First-principles data

r2SCAN+rVV10 run on Mo2S2SeTe (space group P3m1), N substituting for Se (site 1 of 2), 1 in 6 (remark: doubtful) finished: c-axis length = 26.05 Å
HSE06 run on rhombohedral diindium trisulfide (11-20) (space group R-3), t_film = 12.9 Å finished: E_vac − E_CBM = 5.20 eV
LDA run on orthorhombic ZrTiSi₄ (010) (space group Amm2), t_film = 7.1 Å finished: density of electronic states g(E) within roughly 0.2 eV on either side of the Fermi level = 0.656 states/eV per atom
MACE-MPA-0 (machine-learned potential) run on HfZr3O8 (space group P-42m), neutral Zr vacancy (site 1 of 2), 24-atom cell, from the pure elements finished: formation enthalpy = 15.45 eV
r2SCAN run on tetragonal BeCdSn₂P₄ (100) (space group I-4), t_film = 5.7 Å finished: IP = 4.79 eV
LDA run on Co3Se4 (space group C2/m) finished: volume per atom = 15.4 Å³/atom [experiment: volume = 16.29 Å³/atom (diffraction)]
LDA run on fcc copper (001), t_film = 3.6 Å (remark: doubtful: it includes the strain energy of another functional's geometry) finished: surface energy γ = 2.01 J/m2 [experiment: Cu (Fm-3m): mean surface energy = 1.65 J/m² (solid-vapour)]
PBEsol run on monoclinic HfO2 (space group P21/c), (001) surface, 5.2 Å film (remark: doubtful: the cells may differ in a second way, such as a distortion that only some of them made, so their differences needn't come from the stated change) finished: IP = 7.18 eV